| Compound | Symmetry | Case | Method | Remark | Result | experiment |
|---|---|---|---|---|---|---|
| cubic perovskite cesium lead trichloride | - | ε_biax = +0.8% in the (001) plane | SevenNet-0 (machine-learned potential) | - | strain energy 0.811 meV/atom; mean in-plane stress (negative in compression) 0.428 GPa | - |
| Fe₂RuPd₂Ni₃ | #25 | ε_biax = +0.75% in the (010) plane | DFT (PBE) | - | average volume per atom 12.9 Å³/atom | - |
| ScTe | Fm-3m | - | DFT (PBE) | - | DOS near EF (about ±0.2 eV) 0.794 states/eV per atom; average Fermi velocity 5.359 10⁵ m/s; G_Hill 27.95 GPa; Hill-averaged Young's modulus 73.12 GPa; second-order elastic constant C11 155.0 GPa; second-order elastic constant C12 17.77 GPa | - |
| rock-salt rubidium iodide | #225 | 3 GPa | DFT (r2SCAN) | - | average volume per atom 42.6 Å³/atom | RbI (Fm-3m) at ambient pressure: volume 49.21 Å³/atom (diffraction) |
| BiIn₂GaO₆ | #146 | - | PET-MAD-S 1.6 (machine-learned potential) | - | G_Hill 61.58 GPa; Hill-averaged Young's modulus 162.6 GPa; second-order elastic constant C11 271.9 GPa; second-order elastic constant C12 144.6 GPa; second-order elastic constant C13 91.90 GPa; second-order elastic constant C33 193.8 GPa | - |
| MoSeTe | #187 | - | rev-vdW-DF2 | - | average volume per atom 22.8 Å³/atom | - |
| GaAlO₃ | - | 2D slab | LAK | doubtful | valence band maximum below the vacuum level 8.71 eV | - |
| Mg2ZnO3 | P-3m1 | +1.6% uniaxial strain along [1-100] | DFT (LDA) | - | calculated Eg (direct) 2.985 eV | - |
| tantalum(V) oxide | #59 | - | HSE06+D3(BJ) | - | calculated energy gap 3.85 eV | Ta2O5 (phase not stated): band gap 4.0 eV |
| Sc₂Cr₂O₇ | #141 | - | DFT (r2SCAN) | - | largest atomic spin magnetic moment 2.070 μ_B | - |
| D022 VNi3 | I4/mmm | at 4.5 GPa | DFT (PBEsol) | - | DOS near EF (about ±0.2 eV) 0.644 states/eV per atom; average Fermi velocity 2.791 10⁵ m/s | - |
| Ti₃PdSi₄ | #6 | ε_biax = -1% in the (001) plane | DFT (PBEsol) | - | calculated energy gap 0.00 eV | - |
| molybdenum dioxide | #136 | same cell size and shape as PbO₂ | DFT (PBEsol) | - | DOS near EF (about ±0.2 eV) 0.332 states/eV per atom; degree of spin polarisation around EF 99.71 %; largest atomic spin magnetic moment 1.881 μ_B | - |
| Ruddlesden–Popper Li₂La₂Ti₃O₁₀ | - | 8 GPa | DFT (PBEsol) | - | relative change in volume ΔV/V0 -6.465 % | - |
| r-boron nitride | #160 | - | vdW-DF-cx | without LO-TO splitting | ω_max(Γ) 1387 cm^-1 | highest zone-centre phonon 1366 cm⁻¹ (rhombohedral, ABC stacking, powder, Raman spectroscopy) |
| BaHfS3 | I4/mcm | - | MACE-MPA-0 (machine-learned potential) | without LO-TO splitting | ω_max(Γ) 411 cm^-1 | - |